Computed values

At the r2SCAN level, Fe2CoGa (F-43m) shows a volume of 11.7 Å³/atom. As measured, Fe2CoGa (Fm-3m) has a volume of 11.99 Å³/atom (diffraction). At the HSEsol level, half-Heusler titanium cobalt antimonide (F-43m) shows a volume of 16.0 Å³/atom. According to HSE06+D3, huntite-type gadolinium ferroborate (remark: in its own antiferromagnetic order) has a net moment of 0.00 μB/atom. At the BEEF-vdW level, TbPO4 (I41/amd) (remark: without LO-TO splitting) shows a top optical phonon of 1005 cm-1. Experimentally, it has a highest zone-centre phonon of 1049 cm⁻¹ (zircon, single crystal, 298 K, highest Raman-active mode, B1g internal; 11 of 12 expected Raman modes observed, polarized Raman). At the r2SCAN level, TlCr5Se8 (C2/m) shows a volume of 21.8 Å³/atom. Experimentally, it has a volume of 20.76 Å³/atom (diffraction). At the PBE level, PrH2 (Fm-3m) shows a lattice constant a of 5.562 Å. Measurements on it find a = 5.518 Å (β (fluorite), 300 K). According to PBE+D3, UB2 (P6/mmm) has a lattice constant a of 3.048 Å and a lattice constant c of 3.990 Å. Experimentally, it has a = 3.131, c = 3.987 Å (AlB2 type). At the r²SCAN+D3 level, spinel manganese thiochromite (remark: D3 may have made this false) shows an energy of formation of -1.16 eV/atom. At the r²SCAN+D4 level, Ba2Cu3O4Cl2 (I4/mmm) shows a longitudinal speed of sound of 4.44 km/s, a transverse speed of sound of 2.37 km/s and a Debye temperature of 272 K. At the r²SCAN0 level, Ti2InC MAX phase (remark: without LO-TO splitting) shows a top optical phonon of 654 cm-1. At the rev-vdW-DF2 level, Li2EuGeS4 (I-42m) shows a net moment of 0.87 μB/atom. According to r2SCAN, double perovskite Ca2InNbO6 (remark: of the electrons alone, at long wavelengths) has a refractive index of 2.09 and a birefringence of 0.0271. At the revPBE level, BiPS4 (Ibca) shows an energy of formation of -0.26 eV/atom. According to r²SCAN+D3, A15 V3Ge (Pm-3n) has a spin moment of V of 0.13 μB. At the r²SCAN+rVV10 level, smithsonite (zinc(II) carbonate) (R-3c) shows an isotropic shear modulus of 60.7 GPa, an isotropic Young's modulus of 159 GPa, an isotropic Poisson's ratio of 0.313, an elastic constant C11 of 278 GPa, an elastic constant C12 of 123 GPa and an elastic constant C13 of 89.1 GPa. At the HSEsol level, InSb2Se4Br (C2/m) shows an energy of formation of -0.48 eV/atom. According to BEEF-vdW, cubic gallium(III) arsenide has a lattice constant a of 5.787 Å. In the lab, it shows a = 5.66 Å (zincblende, 298 K). According to HSE06, intermetallic Pd2In3 (P-3m1) has an energy of formation of -0.65 eV/atom. Measurements on it find a formation enthalpy of -276.1 kJ/mol (powder, 320 K, tin solution calorimetry). At the PBE+D3 level, monoclinic copper(II) oxide (C2/c) shows a volume of 10.9 Å³/atom. Experimentally, CuO (C2/c) has a volume of 10.13 Å³/atom (diffraction). At the r2SCAN level, orthorhombic perovskite NGO shows an energy of formation of -2.93 eV/atom. At the vdW-DF3-opt2 level, AlH3 (R-3c) shows a calculated band gap of 2.44 eV. In the lab, it shows an optical gap of 3.72 eV (powder, UV-vis diffuse reflectance absorption edge). According to r²SCAN0, CdCl2-type CoCl2 (R-3m) (remark: in its own antiferromagnetic order) has a net moment of 0.00 μB/atom. At the PBEsol level, α-aluminium oxide (R-3c) shows a static permittivity of 10.4. Experiment gives it a static permittivity of 9.5 (α, ceramic, approximate). At the PBE+D3 level, MnP-type cobalt monophosphide shows an elastic constant C33 of 354 GPa, an elastic constant C44 of 126 GPa and an elastic constant C66 of 134 GPa. At the r²SCAN with independent particles and HSE06's gap, where absorption reaches 1 per μm level, La4FeSb2S10 (Pbcm) (on the HSE06 structure) shows a calculated optical gap of 2.12 eV. In experiments on La4FeSb2S10 (phase not stated), the optical gap is 1.0 eV. At the vdW-DF-cx level, δ-Er2S3 (P21/m) shows an energy of formation of -2.18 eV/atom. According to vdW-DF3-opt2, orthorhombic aluminium tungstate has a calculated band gap of 4.47 eV. At the vdW-DF3-opt2 level, terbium mononitride (Fm-3m) shows an elastic constant C33 of 360 GPa, an elastic constant C44 of 119 GPa and an elastic constant C66 of 119 GPa. According to AM05, gadolinium silver germanide (GdAgGe) (P-62m) has a longitudinal speed of sound of 4.17 km/s, a transverse speed of sound of 2.39 km/s and a Debye temperature of 289 K. At the AM05 level, natrotantite (Na2Ta4O11) shows a lattice constant a of 6.205 Å and a lattice constant c of 36.785 Å. Experiment gives it a = 6.198, c = 36.56 Å (293 K, diffraction). At the PBE level, CdI2-type titanium(II) chloride (P-3m1) shows a lattice constant a of 3.443 Å and a lattice constant c of 7.099 Å. In the lab, it shows a = 3.561, c = 5.875 Å. At the HSEsol level, foordite tin niobate shows a calculated band gap of 2.49 eV. In the lab, it shows a band gap of 2.4 eV.